DFT results

fluorite-type platinum dialuminide [Fm-3m]; WC; heat of formation: -0.87 eV atom⁻¹; vs lab value: formation enthalpy -252 kJ/mol (quoted from the de Boer and Pretorius compilations)